crystal; space group; method; mean atomic volume [A^3/atom]; observed
ZnSO4·H2O; C2/c; DFT (r2SCAN); 9.8; volume 9.83 Å³/atom (diffraction)
Cu2GaAlO4; P-3m1; DFT (r2SCAN); 10.4; -
SrCaO2; P4/mmm; DFT (r2SCAN); 15.6; -
calcium lanthanum sulfide (CaLa2S4); I-42d; DFT (r2SCAN); 23.6; -